Simulation summary

Q: What does DFT (PBE) give for CoCuInSb in Pmn21?
A: The longest center-to-vertex distance in the Sb coordination polyhedron is 2.732 angstrom.

Task: estimate the DFT (PBE) result for CoAgAl in P3m1, no. 156 (+1.6% biaxial strain in the (0001) plane).
Answer: volume 14.8 Å³ per atom

Task: estimate the MACE-MPA-0 (machine-learned potential) result for FePd in P63/mmc, no. 194.
Answer: volume 14.1 Å³ per atom

Task: estimate the DFT-LDA result for Ag6CTe in P-6m2, no. 187.
Answer: density of electronic states g(E) within roughly 0.2 eV on either side of the Fermi level 0.249 states/eV per atom

Q: What does r2SCAN meta-GGA give for cubic CsPbBr3 in Pm-3m, no. 221 (+1.6% uniaxial strain along [111])?
A: The hole effective mass (harmonic mean over directions) is 0.180 m₀, the strain energy per atom is 0.405 meV/atom and the σ (uniaxial, tension positive) is 0.211 GPa.
As measured, unstrained CsPbBr3 (Pnma) has a hole mass of 0.26 m_e (angle-resolved photoelectron spectroscopy).

Task: estimate the PET-MAD-S 1.6 (machine-learned potential) result for MoSiC2 in R3m, no. 160.
Answer: elastic tensor component C44 83.31 GPa

Task: estimate the PBE+D3(BJ) result for InGa7Se8 in P3m1, no. 156.
Answer: formation energy from the elements -0.54 eV per atom

Task: estimate the r2SCAN meta-GGA result for AgCu2Al in F-43m.
Answer: ρ 7.965 g/cm^3, average nearest-neighbor distance 2.608 angstrom, lattice parameter along the a axis 6.022 angstrom and average Al-site bond length (8 nearest neighbors) 2.608 angstrom

Task: estimate the DFT (PBEsol) result for CaMg14Ta in P-6m2.
Answer: ρ 2.576 g/cm^3, average nearest-neighbor distance 3.056 angstrom, lattice parameter along the a axis 6.406 angstrom, c-axis lattice parameter 10.18 angstrom and average Ta-site bond length (12 nearest neighbors) 3.104 angstrom

Task: estimate the DFT (PBE) result for LuSi2 in P6/mmm, no. 191 (remark: without LO-TO splitting).
Answer: highest Γ-point phonon frequency 402 1/cm

Q: What does MACE-MPA-0 (machine-learned potential) give for Zr2V3Mn in R-3m, no. 166?
A: The lowest zone-centre optic mode frequency (negative when imaginary) is 124.4 1/cm.

Task: estimate the DFT (PBEsol) result for MgZnO2 in Cm, no. 8.
Answer: volume 11.9 Å³ per atom